DFT results

cubic ruthenium diselenide by revPBE+D3 -> lattice constant a 5.909 Å; vs measured: a = 5.92 Å (C2 (pyrite type))
RbTiO(AsO4) (Pna21) by HSEsol -> lattice constant a 13.157 Å, lattice constant b 6.630 Å, lattice constant c 10.678 Å; vs measured: a = 13.26, b = 6.677, c = 10.766 Å (295 K, diffraction, on the paper's own axes)
Cu3Mg(OH)6Cl2 (P-3m1) by DFT (PBE) -> lattice constant a 6.325 Å, lattice constant c 5.840 Å; vs measured: a = 6.273, c = 5.747 Å (293 K, diffraction)
caesium arsenide (Cs3As) (P63cm) by r²SCAN+D3 -> lattice constant a 10.717 Å, lattice constant c 11.143 Å; vs measured: a = 10.783, c = 11.147 Å (single crystal, 293 K, single-crystal X-ray diffraction)
Heusler Ni2TiGa by PBE+D3 -> lattice constant a 5.819 Å; vs measured: a = 5.88 Å (diffraction)
inverse spinel magnesium ferrite (Imma) by RPBE -> lattice constant a 5.990 Å, lattice constant b 6.050 Å, lattice constant c 8.447 Å
A15 Cr3Ga (Pm-3n) by DFT-LDA -> lattice constant a 4.491 Å; vs measured: a = 4.645 Å (Cr3Si type)
hexagonal close-packed titanium by revPBE -> lattice constant a 2.959 Å, lattice constant c 4.684 Å; vs measured: a = 2.95, c = 4.67 Å (hcp)
beryl (Be3Al2Si6O18) by optB88-vdW -> lattice constant a 9.286 Å, lattice constant c 9.250 Å; vs measured: a = 9.19 Å (beryl)
filled skutterudite PrFe4P12 by revPBE+D3 -> lattice constant a 7.681 Å; vs measured: a = 7.815 Å (X-ray diffraction)
ferrosilite (ferrous metasilicate) (Pbca) by HSE06 hybrid DFT -> lattice constant a 5.296 Å, lattice constant b 18.443 Å, lattice constant c 9.152 Å; vs measured: a = 5.237, b = 18.418, c = 9.078 Å (297 K, diffraction, on the paper's own axes)
C-type lanthanum(III) oxide by RPBE -> lattice constant a 11.500 Å; vs measured: a = 11.329 Å (cubic, powder, 298 K, minority phase in V-Fe-Ti-Cr-La alloy, 3 at% La, XRD Rietveld refinement)
orthorhombic PdS2 (Pbca) by AM05 -> lattice constant a 5.425 Å, lattice constant b 5.517 Å, lattice constant c 8.325 Å; vs measured: a = 5.46, b = 5.541, c = 7.531 Å (powder, on the paper's own axes)
cubic yttrium(III) oxide (Ia-3) by r2SCAN meta-GGA -> lattice constant a 10.613 Å; vs measured: a = 10.62 Å (D5_3 (bixbyite type), diffraction)
Ca10Ge16B6O51 (Pba2) by optB86b-vdW -> lattice constant a 15.155 Å, lattice constant b 26.436 Å, lattice constant c 4.739 Å
Ba2GaSe4 (P21/c) by RPBE -> lattice constant a 13.573 Å, lattice constant b 6.625 Å, lattice constant c 21.509 Å, cell angle β 104.21 degrees; vs measured: a = 13.239, b = 6.431, c = 20.643 Å (single crystal, single-crystal X-ray diffraction, on the paper's own axes)
B20 MnSi (P213) by revPBE+D3 -> lattice constant a 4.449 Å; vs measured: a = 4.56 Å
α-germanium monotelluride by r²SCAN+D4 -> lattice constant a 4.178 Å, lattice constant c 11.107 Å; vs measured: a = 4.16, c = 10.677 Å (powder XRD)
rhodium silicide (RhSi) (P21/c) by vdW-DF2 -> lattice constant a 4.750 Å, lattice constant b 4.633 Å, lattice constant c 5.906 Å, cell angle β 113.38 degrees; vs measured: a = 4.588, b = 4.568, c = 5.535 Å (on the paper's own axes)
tetragonal lanthanum dicarbide (I4/mmm) by AM05 -> lattice constant a 3.896 Å, lattice constant c 6.531 Å; vs measured: a = 3.934, c = 6.572 Å (diffraction)
Ba4B11O20F (Cmc21) by BEEF-vdW -> lattice constant a 19.110 Å, lattice constant b 10.885 Å, lattice constant c 8.751 Å; vs measured: a = 18.811, b = 10.715, c = 8.603 Å (296 K, diffraction, on the paper's own axes)
cubic Cs2KMnF6 by BEEF-vdW -> lattice constant a 9.339 Å; vs measured: a = 9.067 Å (single crystal, single-crystal X-ray diffraction)
silver iodate (AgIO3) (Pca21) by SCAN -> lattice constant a 15.088 Å, lattice constant b 7.479 Å, lattice constant c 5.466 Å; vs measured: a = 15.17, b = 7.265, c = 5.786 Å (diffraction, on the paper's own axes)
Cu2MnAl Heusler alloy (Fm-3m) by DFT-LDA -> lattice constant a 5.762 Å; vs measured: a = 5.949 Å (L21, 298 K)